formula & symmetry & system & experimental value & theory & result \\
\hline
rhombohedral Cs$_{3}$SbS$_{3}$ & R3m, rhombohedral & - & - & G0W0 with the Bethe-Salpeter equation (from r2SCAN) & calculated optical gap by G0W0 and the Bethe-Salpeter equation 3.30 eV; energy of the lowest direct exciton by G0W0 and the Bethe-Salpeter equation 3.37 eV; calculated binding energy of the exciton that the optical gap counts 1.06 eV \\
TcN4Cl2 & C2/m & - & - & r2SCAN+rVV10 & density 2.36 g/cm³; energy above competing phases 83 meV/atom; cohesive energy 4.41 eV/atom; states at Fermi level 0.23 per eV per atom \\
orthorhombic Na$_{2}$CoS$_{2}$ & Ibam, orthorhombic & - & - & PBEsol+DMFT at 600 K & magnetic ions' share of the states at the poorer edge of that gap 73 % \\
orthorhombic VRe$_{5}$B$_{3}$ & C222, orthorhombic & - & - & DFT-r2SCAN & magnetic moment 0.0 μB per atom \\
Ba2LuTaO6 & Fm-3m & - & - & DFT-HSE06 & formation energy -3.3 eV per atom \\
MgCrSiO4 & Imma & - & - & r2SCAN+rVV10 & largest atomic moment 3.02 μB; magnetisation 0.00 T; lead of parallel spins over the best other order -155 meV per magnetic atom \\
Ba2CdReO6 & Fm-3m & - & Ba2CdReO6 (I4/m): saturation moment per atom 0.021 μB (polycrystal, 2 K, magnetometry at 7 T) & DFT-r2SCAN & magnetic moment 0.1 μB per atom \\
orthorhombic PdSn$_{4}$ & Ccce, orthorhombic & compare: mixture & - & PBEsol against the same mixture & energy in PBEsol above the mixture of its competing phases -28 meV per atom \\
anti-Ruddlesden–Popper Ba$_{4}$As$_{2}$O & I4/mmm, tetragonal & - & - & DFT-HSE06 & calculated band gap 1.3 eV \\
monoclinic CaAl$_{2}$ThO$_{6}$ & P2$_{1}$/m, monoclinic & - & - & DFT-HSE06 & calculated least direct gap 6.52 eV; density 6.70 g/cm³; energy above competing phases 41 meV/atom \\
tetragonal Cs$_{2}$ZnMn$_{2}$Se$_{4}$ & P4$_{2}$/nnm, tetragonal & - & - & r2SCAN+rVV10 & formation energy -1.2 eV per atom \\
wurtzite cadmium sulfide & - & - & band gap 2.41 eV & DD-RSH-CAM with spin-orbit coupling & calculated band gap 2.8 eV \\
cubic TaIrSn & F-43m, cubic & - & optical gap 2.4 eV (diffuse reflectance) & DFT-HSE06 & calculated band gap 1.6 eV \\
monoclinic PbLa$_{2}$NiO$_{6}$ & P2$_{1}$/c, monoclinic & - & - & DFT-r2SCAN & density 7.84 g/cm³; cohesive energy 5.65 eV/atom \\
Zn4Fe4N7 & F-43m & - & - & DFT-r2SCAN & largest atomic moment 3.15 μB; magnetisation 0.00 T; size of the spin polarisation at Fermi level 0.0 %; lead of parallel spins over the best other order -265 meV per magnetic atom \\
monoclinic Li$_{2}$FeGaO$_{4}$ & P2/m, monoclinic & - & - & r2SCAN+U & volume 9 Å³ per atom \\
hexagonal Zr$_{5}$Pb$_{3}$ & P6$_{3}$/mcm, hexagonal & - & - & DFT-r2SCAN & density 9.47 g/cm³; energy above competing phases -15 meV/atom; cohesive energy 4.99 eV/atom; states at Fermi level 0.55 per eV per atom \\
La(OH)3 & Pmn21 & - & La(OH)3 (P63/m): formation enthalpy -1410 kJ/mol (298.15 K) & r2SCAN+D4 & formation energy -2.1 eV per atom \\
Ti3Nb4Sn & Im-3m & - & - & DFT-PBE & volume 18 Å³ per atom \\
TiVO3N & P-1 & no spin & - & DFT-r2SCAN & formation energy -2.4 eV per atom \\
Cs2FeF7 & Fm-3m & - & - & PBE+U & formation energy -2.4 eV per atom \\
NpNH & P4/nmm & - & - & DFT-r2SCAN & volume 13 Å³ per atom \\
monoclinic LaCuSe$_{2}$ & P2$_{1}$/c, monoclinic & - & density 6.65 g/cm³ (monoclinic, X-ray) & DFT-r2SCAN & density 6.40 g/cm³; energy above competing phases -17 meV/atom; cohesive energy 4.76 eV/atom \\
tetragonal Zr$_{2}$Cu & I4/mcm, tetragonal & - & - & DFT-PBE & magnetic moment 0.0 μB per atom \\
rhombohedral Co$_{3}$Mn$_{5}$O$_{12}$ & R3, rhombohedral & - & - & r2SCAN+U & calculated least direct gap 0.95 eV \\
Mn3Fe2Se6 & P-3m1 & - & - & DFT-r2SCAN & formation energy -0.6 eV per atom \\
orthorhombic perovskite CdTcO$_{3}$ & - & - & - & DFT-r2SCAN & density 7.50 g/cm³; energy above competing phases -14 meV/atom; cohesive energy 4.69 eV/atom \\
enargite-type copper selenophosphate & - & - & volume 20.45 Å³/atom (diffraction) & r2SCAN+D3 & volume 20 Å³ per atom \\
monoclinic CsTl$_{2}$BiBr$_{6}$ & P2$_{1}$, monoclinic & - & - & r2SCAN+rVV10 & volume 37 Å³ per atom \\
AgRhF6 & P-1 & - & - & DFT-r2SCAN & formation energy -1.6 eV per atom \\
hexagonal LiB$_{9}$ & P6$_{3}$/mmc, hexagonal & - & - & DFT-PBE & magnetic moment 0.0 μB per atom \\
ferroelectric RDP (rubidium dihydrogen phosphate) & - & - & - & DFT-r2SCAN & calculated least direct gap 6.03 eV \\